Calculated properties

an independent-particle absorption spectrum (r2SCAN, shifted to HSE06's gap) gives Sr3TiO5 [I4/mcm] an independent-particle birefringence Δn in the long-wavelength limit of 0.037, a polarization-dependent absorption edge shift of 0.13 eV, a static refractive index in the independent-particle approximation of 1.89, an electronic contribution to the relative permittivity at the independent-particle level of 3.58, a linear absorption coefficient at a wavelength of 589 nm of 0.00 per μm and a birefringence at 589 nm (if below the direct band gap) of 0.041.

r2SCAN with independent particles and HSE06's gap, at long wavelengths gives wurtzstannite copper zinc germanium sulfide an independent-particle birefringence Δn in the long-wavelength limit of 0.113 and a static refractive index in the independent-particle approximation of 2.64. When Cu2ZnGeS4 (phase not stated) is measured, the refractive index is 2.65 (at 886 nm, at photon energy 1.4 eV).

r2SCAN+U with independent particles and r2SCAN+U's gap, at long wavelengths gives murdochite-type Ni6MnO8 an independent-particle birefringence Δn in the long-wavelength limit of 0.006 and a static refractive index in the independent-particle approximation of 2.35.

r2SCAN with independent particles and HSE06's gap, at long wavelengths predicts that lutetium tantalate (LuTaO4) [P2/c] has an independent-particle birefringence Δn in the long-wavelength limit of 0.082 and a static refractive index in the independent-particle approximation of 2.04.

r2SCAN+rVV10 with independent particles and HSE06's gap, at long wavelengths predicts that InGaS3 [P61] has an independent-particle birefringence Δn in the long-wavelength limit of 0.020 and a static refractive index in the independent-particle approximation of 2.37.

r2SCAN+U with independent particles and r2SCAN+U's gap, at long wavelengths gives copper metavanadate (CuV2O6) [P-1] an independent-particle birefringence Δn in the long-wavelength limit of 0.270 and a static refractive index in the independent-particle approximation of 2.39.

r2SCAN with independent particles and HSE06's gap, at long wavelengths gives lanthanum copper oxytelluride (LaCuOTe) [P4/nmm] an independent-particle birefringence Δn in the long-wavelength limit of 0.077 and a static refractive index in the independent-particle approximation of 2.74.

r2SCAN with independent particles and HSE06's gap, at long wavelengths predicts that Sb16Se21S3 [P-1] has an independent-particle birefringence Δn in the long-wavelength limit of 0.618 and a static refractive index in the independent-particle approximation of 4.08.

r2SCAN with independent particles and HSE06's gap, at long wavelengths predicts that CaSi2O5 [Pbam] has an independent-particle birefringence Δn in the long-wavelength limit of 0.031 and a static refractive index in the independent-particle approximation of 1.75.

r2SCAN+U with independent particles and r2SCAN+U's gap, at long wavelengths gives Gd2W2O9 [P21/c] an independent-particle birefringence Δn in the long-wavelength limit of 0.115 and a static refractive index in the independent-particle approximation of 2.28.

r2SCAN with independent particles and HSE06's gap, at long wavelengths gives GaAlSb2 [P-4m2] an independent-particle birefringence Δn in the long-wavelength limit of 0.003 and a static refractive index in the independent-particle approximation of 3.40.

r2SCAN with independent particles and HSE06's gap, at long wavelengths predicts that BaBiO(BO3) [Pnma] has an independent-particle birefringence Δn in the long-wavelength limit of 0.099 and a static refractive index in the independent-particle approximation of 1.93.

r2SCAN with independent particles and HSE06's gap, at long wavelengths gives KTaO3 [Pm-3m] an independent-particle birefringence Δn in the long-wavelength limit of 0.000 and a static refractive index in the independent-particle approximation of 2.11. Experimentally, it has a refractive index of 2.152 (single crystal, refractive index at 1539 nm).

an independent-particle absorption spectrum (r2SCAN, shifted to HSE06's gap) gives ScInSe2 [R-3m] an independent-particle birefringence Δn in the long-wavelength limit of 0.233, a polarization-dependent absorption edge shift of 0.31 eV, a static refractive index in the independent-particle approximation of 3.07, an electronic contribution to the relative permittivity at the independent-particle level of 9.42 and a computed offset of the absorption edge above E_g of 1.48 eV.

r2SCAN with independent particles and HSE06's gap, at long wavelengths predicts that NaNd5Se8 [I-4] has an independent-particle birefringence Δn in the long-wavelength limit of 0.026 and a static refractive index in the independent-particle approximation of 2.84.

an independent-particle absorption spectrum (r2SCAN, shifted to HSE06's gap) predicts that Cu2GaAlSe4 [I-4] has an independent-particle birefringence Δn in the long-wavelength limit of 0.010, a polarization-dependent absorption edge shift of 0.12 eV, a static refractive index in the independent-particle approximation of 2.68, an electronic contribution to the relative permittivity at the independent-particle level of 7.18 and a computed offset of the absorption edge above E_g of 0.11 eV. Measurements on CuAl0.5Ga0.5Se2 (alloy, I-42d) find an electronic permittivity of 5.44 (single crystal, along c, from reflectivity at 3000-4000 cm-1, infrared reflectivity).

r2SCAN+D4 with independent particles and HSE06's gap, at long wavelengths gives tetradymite-type Sb2Te2Se an independent-particle birefringence Δn in the long-wavelength limit of 0.590 and a static refractive index in the independent-particle approximation of 5.28.

r2SCAN with independent particles and HSE06's gap, at long wavelengths gives chalcopyrite ZnGeP2 [I-42d] an independent-particle birefringence Δn in the long-wavelength limit of 0.021 and a static refractive index in the independent-particle approximation of 3.15. As measured, it has a size of the birefringence of 0.04 (at 10600 nm) and a refractive index of 3.09 (chalcopyrite).

r2SCAN+U with independent particles and r2SCAN+U's gap, at long wavelengths gives magnesium manganese silicate olivine an independent-particle birefringence Δn in the long-wavelength limit of 0.005 and a static refractive index in the independent-particle approximation of 1.74.

an independent-particle absorption spectrum (r2SCAN+rVV10, shifted to HSE06's gap) predicts that Ca3CdO4 [Cmmm] has an independent-particle birefringence Δn in the long-wavelength limit of 0.005, a polarization-dependent absorption edge shift of 0.04 eV, a static refractive index in the independent-particle approximation of 1.91, an electronic contribution to the relative permittivity at the independent-particle level of 3.67 and a computed offset of the absorption edge above E_g of 0.33 eV.

r2SCAN+U with independent particles and r2SCAN+U's gap, at long wavelengths gives CaMnSnO4 [Imma] an independent-particle birefringence Δn in the long-wavelength limit of 0.036 and a static refractive index in the independent-particle approximation of 1.93.

r2SCAN with independent particles and HSE06's gap, at long wavelengths predicts that Li5AsS4Br2 [Amm2] has an independent-particle birefringence Δn in the long-wavelength limit of 0.055 and a static refractive index in the independent-particle approximation of 2.03.

r2SCAN+U with independent particles and r2SCAN+U's gap, at long wavelengths predicts that CaCuGe2O6 [C2/c] has an independent-particle birefringence Δn in the long-wavelength limit of 0.069 and a static refractive index in the independent-particle approximation of 1.93.

r2SCAN with independent particles and HSE06's gap, at long wavelengths gives As2Se2S [C2/m] an independent-particle birefringence Δn in the long-wavelength limit of 0.784 and a static refractive index in the independent-particle approximation of 4.19. In experiments on As2Se2S (amorphous), the refractive index is 2.7 (at 1550 nm).